DFT results

Task: estimate the DFT-PBEsol result for the (110) facet of Ti4Co5Ag in P4/mmm (6.3 Å thick film).
Answer: specific surface energy 2.1 J m⁻²

Task: estimate the DFT-PBEsol result for a neutral Hg vacancy in Sr2HgO2Br2 in C2/m (28-atom cell).
Answer: net magnetic moment of the simulation cell (spin only) 2 μ_B and maximum atom-resolved spin moment 0.721 μ_B

Q: What does DFT-PBEsol give for a neutral Ru vacancy in Sc4RuCu2Zn in R-3m (32-atom cell, from the pure elements)?
A: The formation energy E_f is 1.9 eV.

Q: What does DFT (r2SCAN) give for Bi substituting for Te (site 4 of 4) in Cd3Zn5S4Te4 in P3m1 (1 in 12)?
A: The length of lattice vector a is 4.158 Å, the c lattice constant is 27.98 Å, the average distance from the dopant site to its 4 nearest neighbors is 2.749 Å and the relative change in volume per atom is 0.024 %.

Q: What does DFT (r2SCAN) give for Si substituting for Ge (site 3 of 3) in ZrCo6Ge6 in Immm (1 in 12)?
A: The near-Fermi-level density of states (DOS, window half-width ≈ 0.4 eV) is 0.590 states/eV per atom.

Task: estimate the DFT-PBEsol result for HfTi4Al2C3 in R3m.
Answer: near-Fermi-level density of states (DOS, window half-width ≈ 0.4 eV) 0.353 states/eV per atom

Task: estimate the CHGNet 0.3.0 (machine-learned potential) result for CaCrO4 in Imma.
Answer: volume per atom 15 Å³/atom
Experimentally, CaCrO4 (I41/amd) has a volume of 13.89 Å³/atom (diffraction).

Task: estimate the MACE-MPA-0 (machine-learned potential) result for the (10-11) facet of Cr2Pd2C in R-3m (4.8 Å thick film).
Answer: specific surface energy 1.8 J m⁻²

Task: estimate the hybrid DFT (HSE06) result for a neutral Pb-on-Mg antisite (next to 4 S and 2 Se) in Mg2Pb4S5Se in Pmm2 (24-atom cell).
Answer: calculated largest gap near EF 0.865 eV and calculated HOMO-LUMO energy gap ΔEHL 0.865 eV

Task: estimate the HSE06+D3(BJ) result for Mo4ReS9Te in Cm.
Answer: total magnetic moment per atom 0.0 μB per atom

Task: estimate the mBEEF result for Pd3Ag8 in C2/m (remark: doubtful: it includes the strain energy of another functional's geometry).
Answer: formation energy per atom -0.1 eV/atom

Q: What does DFT-PBEsol give for the neutral tellurium vacancy (V_Te) in a sheet of Li2TeI6 (pure-element reservoirs, 63-atom supercell)?
A: The formation energy E_f is 3.7 eV.

Q: What does hybrid DFT (HSE06) give for a substitutional zinc impurity at the cadmium site (Zn_Cd) (next to 1 Se and 3 Te) in ordered CdSe0.5Te0.5 in P3m1 (1 of 16 replaced)?
A: The calculated largest gap near EF is 1.104 eV and the calculated HOMO-LUMO energy gap ΔEHL is 1.104 eV.

Q: What does N12-SX give for a neutral Te vacancy in VTe4 in Cccm (30-atom cell) (remark: doubtful)?
A: The calculated HOMO-LUMO energy gap ΔEHL is 0.000 eV, the net magnetic moment of the simulation cell (spin only) is 4 μ_B and the maximum atom-resolved spin moment is 1.395 μ_B.

Q: What does PBEsol0 give for the neutral calcium vacancy (V_Ca) in Ca2Al2Se5 in P-3m1 (supercell size: 36 atoms) (remark: doubtful: the moment doesn't fit the electron count, so bands are partly filled on this k-mesh)?
A: The calculated largest gap near EF is 1.215 eV, the calculated HOMO-LUMO energy gap ΔEHL is 0.000 eV, the net magnetic moment of the simulation cell (spin only) is 1 μ_B and the maximum atom-resolved spin moment is 0.255 μ_B.

Task: estimate the DFT (r2SCAN) result for Zn substituting for Au in AuF2 in Cmce (1 in 8) (remark: doubtful: it includes the strain energy of another functional's geometry).
Answer: energy of substitution -4.0 eV

Q: What does DFT (r2SCAN) give for AuSn5P4 in I4/mmm?
A: The length of lattice vector a is 3.951 Å, the c lattice constant is 27.88 Å, the volumetric mass density is 6.978 g cm⁻³, the average distance from each atom to its closest neighbor is 2.738 Å and the min. internuclear distance is 2.717 Å.

Task: estimate the HSE12s result for the (100) facet of Ta2NbW5 in I4/mmm (9.0 Å thick film).
Answer: calculated electronic band gap 0.0 eV

Task: estimate the r2SCAN+SOC result for the (11-20) facet of CaAg2S2 in P-3m1 (6.2 Å thick film) (remark: doubtful: it includes the strain energy of another functional's geometry).
Answer: specific surface energy 0.7 J m⁻²

Q: What does DFT (LDA) give for Zr5NbAu2 in P-4m2 (remark: doubtful: it includes the strain energy of another functional's geometry)?
A: The formation energy referenced to the Pm-3n phases of Nb3Au and Zr3Au is -5.782 meV/atom.

Q: What does hybrid DFT (HSE06) give for a substitutional zinc impurity at the molybdenum site (Zn_Mo) in majindeite (Mg2Mo3O8) (1 of 6 replaced) (remark: doubtful: a label or description may not fit the structure that was computed)?
A: The energy of substitution is 1.8 eV.

Task: estimate the HSEsol result for a substitutional silicon impurity at the nitrogen site (Si_N) (site 1 of 7) in Al8N7P in Cm (1 of 14 replaced).
Answer: calculated largest gap near EF 0.696 eV, calculated HOMO-LUMO energy gap ΔEHL 0.696 eV, net magnetic moment of the simulation cell (spin only) 1 μ_B and maximum atom-resolved spin moment 0.176 μ_B

Task: estimate the HSE12s result for the (010) facet of Mg6S5Se in C2/m (11.1 Å thick film).
Answer: ionization energy 5.7 eV

Task: estimate the DFT (r2SCAN) result for a (001)-oriented film of BaCaSn (roughly 10 angstroms thick).
Answer: EA 1.9 eV